Task: estimate the r²SCAN result for RhPdGe (rhodium palladium germanide) in F$\bar{4}$3m.
Answer: unscreened Drude plasma energy 5.89 eV, lowest plasmon energy 13.87 eV, localised surface plasmon Q factor (−ε$_1$/ε$_2$) for 633 nm light 0.15, solar absorptance at zero transmittance 42 %, VLT (10 nm film) 30 % and absorptive part ε$_2$ of the interband dielectric function averaged from 800 to 2500 nm 16

Experimentally, NiSi2 (Fm-3m) has a plasma energy of 4.6 eV (Drude fit to optical constants).
Task: estimate the r²SCAN result for NiSi2 in Fm-3m.
Answer: unscreened Drude plasma energy 5.37 eV, lowest plasmon energy 20.03 eV, solar absorptance at zero transmittance 47 %, VLT (10 nm film) 26 % and absorptive part ε$_2$ of the interband dielectric function averaged from 800 to 2500 nm 19

Task: estimate the r²SCAN result for Y$_6$Ge$_2$Se$_3$S in C2/m.
Answer: unscreened Drude plasma energy 3.93 eV, unscreened plasma energy (minimum over polarisation directions) 3.68 eV, lowest plasmon energy 16.41 eV, solar absorptance at zero transmittance 61 %, VLT (10 nm film) 48 % and hyperbolic window width 0.00 eV

Q: What does r²SCAN give for Y5Ag4Al in P4/mmm?
A: The unscreened Drude plasma energy is 3.68 eV, the unscreened plasma energy (minimum over polarisation directions) is 2.59 eV, the lowest plasmon energy is 11.60 eV, the localised surface plasmon Q factor (−ε$_1$/ε$_2$) for 633 nm light is 0.29, the solar absorptance at zero transmittance is 42 % and the VLT (10 nm film) is 39 %.

Q: What does r²SCAN give for PdPt6Zn2 in C2/m?
A: The unscreened Drude plasma energy is 5.47 eV, the unscreened plasma energy (minimum over polarisation directions) is 4.82 eV, the lowest plasmon energy is 21.92 eV, the localised surface plasmon Q factor (−ε$_1$/ε$_2$) for 633 nm light is 0.62, the solar absorptance at zero transmittance is 30 % and the VLT (10 nm film) is 24 %.

Q: What does r2SCAN+rVV10 give for La$_4$Bi$_3$N$_2$ (lanthanum bismuth nitride) in C2/m?
A: The unscreened Drude plasma energy is 2.06 eV, the unscreened plasma energy (minimum over polarisation directions) is 1.00 eV, the lowest plasmon energy is 12.36 eV, the solar absorptance at zero transmittance is 64 %, the VLT (10 nm film) is 43 % and the hyperbolic window width is 0.21 eV.

Q: What does r²SCAN give for Y$_3$Ni$_4$Sn$_4$ intermetallic in Immm?
A: The unscreened Drude plasma energy is 3.80 eV, the unscreened plasma energy (minimum over polarisation directions) is 2.76 eV, the lowest plasmon energy is 14.29 eV, the localised surface plasmon Q factor (−ε$_1$/ε$_2$) for 633 nm light is 0.28, the solar absorptance at zero transmittance is 45 % and the VLT (10 nm film) is 45 %.

Task: estimate the r²SCAN result for YPd$_8$Pt$_4$ intermetallic in I4/mmm.
Answer: unscreened Drude plasma energy 4.08 eV, unscreened plasma energy (minimum over polarisation directions) 3.53 eV, lowest plasmon energy 8.09 eV, localised surface plasmon Q factor (−ε$_1$/ε$_2$) for 633 nm light 0.49, solar absorptance at zero transmittance 30 % and VLT (10 nm film) 24 %

Q: What does r²SCAN give for Zr$_4$Ru$_7$As$_6$ (zirconium ruthenium arsenide) in Im$\bar{3}$m?
A: The unscreened Drude plasma energy is 2.02 eV, the lowest plasmon energy is 21.40 eV, the solar absorptance at zero transmittance is 48 %, the VLT (10 nm film) is 18 % and the absorptive part ε$_2$ of the interband dielectric function averaged from 800 to 2500 nm is 22.

Q: What does r²SCAN give for Nb4SnB3 in P63/mmc?
A: The unscreened Drude plasma energy is 3.62 eV, the unscreened plasma energy (minimum over polarisation directions) is 2.66 eV, the lowest plasmon energy is 19.93 eV, the solar absorptance at zero transmittance is 47 %, the VLT (10 nm film) is 19 % and the hyperbolic window width is 0.00 eV.

Q: What does r²SCAN give for La$_2$PtGe$_2$ (lanthanum platinum germanide) in C2/m?
A: The unscreened Drude plasma energy is 1.94 eV, the unscreened plasma energy (minimum over polarisation directions) is 1.25 eV, the lowest plasmon energy is 13.67 eV, the solar absorptance at zero transmittance is 53 %, the VLT (10 nm film) is 29 % and the hyperbolic window width is 0.00 eV.

Task: estimate the r²SCAN result for Pd$_4$ZnIn$_3$ intermetallic in P4/mmm.
Answer: unscreened Drude plasma energy 7.20 eV, unscreened plasma energy (minimum over polarisation directions) 6.50 eV, lowest plasmon energy 11.83 eV, localised surface plasmon Q factor (−ε$_1$/ε$_2$) for 633 nm light 1.5, solar absorptance at zero transmittance 28 % and VLT (10 nm film) 55 %

Q: What does r²SCAN give for SrMg$_9$Al$_2$ intermetallic in I4$_1$/amd?
A: The unscreened Drude plasma energy is 3.32 eV, the unscreened plasma energy (minimum over polarisation directions) is 3.09 eV, the lowest plasmon energy is 11.02 eV, the localised surface plasmon Q factor (−ε$_1$/ε$_2$) for 633 nm light is 1.0, the solar absorptance at zero transmittance is 22 % and the VLT (10 nm film) is 17 %.

Q: What does r²SCAN give for ScRhPtSn intermetallic in F$\bar{4}$3m?
A: The unscreened Drude plasma energy is 5.26 eV, the lowest plasmon energy is 13.43 eV, the solar absorptance at zero transmittance is 47 %, the VLT (10 nm film) is 37 % and the absorptive part ε$_2$ of the interband dielectric function averaged from 800 to 2500 nm is 20.

Task: estimate the r²SCAN result for TaNi$_4$Cu intermetallic in F$\bar{4}$3m.
Answer: unscreened Drude plasma energy 3.12 eV, lowest plasmon energy 15.73 eV, localised surface plasmon Q factor (−ε$_1$/ε$_2$) for 633 nm light 0.44, solar absorptance at zero transmittance 36 %, VLT (10 nm film) 23 % and absorptive part ε$_2$ of the interband dielectric function averaged from 800 to 2500 nm 67

Q: What does r²SCAN give for KPt$_6$AgB$_2$ (potassium platinum silver boride) in P6/mmm?
A: The unscreened Drude plasma energy is 5.74 eV, the unscreened plasma energy (minimum over polarisation directions) is 5.05 eV, the lowest plasmon energy is 16.71 eV, the localised surface plasmon Q factor (−ε$_1$/ε$_2$) for 633 nm light is 0.64, the solar absorptance at zero transmittance is 34 % and the VLT (10 nm film) is 28 %.